r2SCAN+D4 run on UOI4 in I4/m finished: calculated Eg = 0.4 eV
HSE06 run on Ba2InTaO6 (barium indium tantalate) in Fm-3m, cubic finished: calculated Eg = 5.9 eV
r2SCAN+rVV10 run on MoTcTe2 in Pm finished: net magnetization = 0.0 μ_B/atom
r2SCAN+rVV10 with independent particles and HSE06's gap run on K2P3 in Fmmm, orthorhombic finished: electronic contribution to the relative permittivity at the independent-particle level = 6.32, difference in optical absorption threshold between polarizations = 0.44 eV, absorption coefficient at 589 nm = 9.88 per μm
r²SCAN run on Ni2P3S in P-1, triclinic finished: high-frequency relative permittivity = 18.12, minimum optical phonon frequency at q = 0 = 72 cm^-1, highest Γ-point phonon frequency including LO–TO splitting = 487 cm^-1, dielectric factor 1/ε∞ − 1/ε0 in the Fröhlich coupling = 0.0058
r²SCAN run on double perovskite BiNaCs2F6 finished: theoretical density = 5.29 g/cm^3, E_compound − E_competing phases = -18 meV/atom, energy of cohesion = 3.86 eV/atom
r2SCAN+rVV10 run on Ba2HfS4 in I4/mmm finished: heat of formation = -2.3 eV/atom
r2SCAN, of the electrons alone, at long wavelengths run on ZnLaAsTe in R3m, rhombohedral finished: refractive index anisotropy (Δn) = 0.295, index of refraction = 3.482
evGW0 from r2SCAN run on AlTaO4 (aluminum tantalate) in C2/m, monoclinic finished: minimum vertical QP gap in eigenvalue-only self-consistent GW with fixed W (evGW0) = 7.41 eV
r²SCAN run on Mg3Sc in Pm-3n, cubic finished: mean atomic volume = 24 Å³/atom
r2SCAN+rVV10 run on MoPtTe in P4/nmm, tetragonal finished: mean atomic volume = 19 Å³/atom
PBE run on Ag2Zr3Yb in P4/mmm, tetragonal finished: heat of formation = -0.1 eV/atom
HSE06 run on NaCON in R-3c finished: calculated Eg = 6.3 eV [measured: optical gap 5.06 eV (powder, UV/Vis absorption edge)]
HSE06 run on RbF3 in I41/amd finished: calculated Eg = 4.5 eV
r2SCAN with independent particles and G0W0's gap, where absorption reaches 1 per μm run on Tl2Li2SiO4 in C2, monoclinic, gap: G0W0, wavelength: 589, thickness: 500 (remark: by direct transitions alone, 0.42 eV above the indirect gap) finished: optical absorption edge taken at α = 1 μm⁻¹ = 4.97 eV
linear response in r2SCAN run on SrAlSi in P-6m2 finished: λep = 0.75
PBEsol run on Zn6Rh4Sr in P-6m2, hexagonal finished: heat of formation = -0.2 eV/atom
PBEsol run on Hg2Cs in Imma, orthorhombic finished: heat of formation = -0.2 eV/atom
PBEsol run on Zr3C in P63/mmc, hexagonal finished: bulk resistivity at room temperature = 36 micro-ohm cm
r2SCAN+rVV10 run on Ba2O3H3I in P-62m, hexagonal (remark: without LO-TO splitting) finished: ω_max(Γ) = 3649 cm^-1
PBEsol's bands and phonons, by Fröhlich's formula run on MgNH (magnesium imide) in P4/nmm, tetragonal finished: dimensionless Fröhlich electron–phonon coupling for the carrier type with the stronger coupling = 1.9
phonons alone in PBEsol, at 300 K run on Zr2B2S in P63/mmc, hexagonal finished: electron λ_mfp(300 K) = 34.3 nm
r²SCAN run on FeAsSe in P21/c, monoclinic finished: mean atomic volume = 16 Å³/atom
r2SCAN, of the electrons alone, at long wavelengths run on LiTaF6 (lithium hexafluorotantalate) in R-3, rhombohedral finished: index of refraction = 1.461, refractive index anisotropy (Δn) = 0.002